Formula, Symmetry, System, expt., Method, Result
L10 NiFe, -, +2.25% axial strain in the [110] direction, unstrained NiFe (P4/mmm): volume 11.49 Å³/atom (diffraction), r2SCAN meta-GGA, cell volume per atom 11.2 Å³/atom
BaPdO3, P63/mmc, -, -, r2SCAN meta-GGA, ΔHf -1.64 eV atom⁻¹
Al5 Hf1 Rh2, "Cm, monoclinic", -, -, PET-OMAD-S (machine-learned potential), B0 123 GPa
paraelectric lithium metatantalate, -, "[0001], [1-100] shear strain component = +2.25%", unstrained LiTaO3 (R3c): refractive index 2.18, G0W0+BSE, refractive index n at 589 nm with electron-hole interaction 2.397
Be1 Mg2 Te5 Zn2, "I-4m2, tetragonal", -, -, MS0, cell volume per atom 29.2 Å³/atom
PbCd3S4, Pm, +2.25% biaxial strain in the (001) plane, -, PET-OMat-S+D3(BJ) (machine-learned potential), strain energy per atom 5.197 meV/atom; mean in-plane normal stress in the tension-positive convention 1.456 GPa
MoSe2, C2/m, at 1 GPa, -, r²SCAN+rVV10, cell volume per atom 20.5 Å³/atom
Co4 Nb1 Pt1, "F-43m, cubic", -, -, TM, net magnetization 0.89 Bohr magnetons per atom
Cu2 Dy1 Pb1, "Fm-3m, cubic", -, -, r2SCAN meta-GGA, Debye temperature from elastic wave velocities 176.1 K
MoRu2Ni, P4/mmm, -, -, r2SCAN meta-GGA, cell volume per atom 13.3 Å³/atom
In2PAs, Pm, -, -, PET-MAD-S 1.6 (machine-learned potential), Debye temperature from elastic wave velocities 252.7 K
titanium(II) selenide, "Pnma, orthorhombic", "biaxial ε∥ = -3.6%, (001) plane", -, GAM, density of states within about 0.2 eV of the Fermi energy 0.485 states/eV per atom; strain energy per atom 28.38 meV/atom; mean in-plane normal stress in the tension-positive convention -6.774 GPa
Hg1 Se4 Zn3, "Fmm2, orthorhombic", Amm2-type ordering, -, SevenNet-0 (machine-learned potential), transverse elastic wave velocity in the polycrystal 1.732 km/s; Debye temperature from elastic wave velocities 197.3 K
Mg1 O8 W2 Zn1, "P2, monoclinic", -, -, HSE06@PBE, calculated band-gap energy 4.97 eV
carbon bisulfide, "P-3m1, trigonal", -, -, DFT-LDA, density of states within about 0.2 eV of the Fermi energy 0.371 states/eV per atom; mean carrier speed at the Fermi energy 7.325 10⁵ m/s; ΔE relative to Cmce 864.0 meV/atom
As3 In4 P1 Rb4, "P1, triclinic", -, -, DFT (PBEsol), ΔHf -0.40 eV atom⁻¹